Computed values

Within DFT-r2SCAN, Ga₃Hf₅ (space group #193) is found to have an E_form of -0.51 eV per atom. Experimentally, it has a formation enthalpy of -363.2 kJ/mol (298 K, direct synthesis calorimetry). Within DFT-r2SCAN, ZnAuRu (space group #129) is found to have an E_form of -0.11 eV per atom. Within r2SCAN+U, CuBiAg₂F₈ (space group #2) is found to have an E_form of -1.83 eV per atom. CrCuF₆ (space group #2) was studied in r2SCAN+U, where its E_form equals -2.36 eV per atom. Within DFT-r2SCAN, Zn₂AgMg₃Y₃ (space group #189) is found to have an E_form of -0.31 eV per atom. Within DFT-r2SCAN, SnGaRu₂Sc₄ (space group #166) is found to have an E_form of -0.60 eV per atom. V₂AgBr₆ (space group #162) was studied in r2SCAN+U+rVV10, where its E_form equals -0.94 eV per atom. Cs2KBi (space group P63/mmc) was studied in r2SCAN+rVV10, where its E_form equals -0.53 eV per atom. Cu5Ge2S7 (space group Cc) was studied in DFT-r2SCAN, where its E_form equals -0.42 eV per atom. AuYCaSe₃ (space group #63) was studied in DFT-r2SCAN, where its E_form equals -1.62 eV per atom. ScSrH₅ (space group #15) was studied in DFT-r2SCAN, where its E_form equals -0.60 eV per atom. SrBi2ScO6 (space group R3) was studied in DFT-r2SCAN, where its E_form equals -2.17 eV per atom.